How well do first-principles methods describe Sc3Ni2Si3 (Cmcm)?

### Volume
| source | value | notes |
|---|---|---|
| r2SCAN | 15.61 Å³/atom | calculated |
| PBE | 15.8 Å³/atom | calculated |
| PBEsol | 15.3 Å³/atom | calculated |
| r²SCAN+rVV10 | 15.49 Å³/atom | calculated |
| lab | 15.80 Å³/atom | diffraction |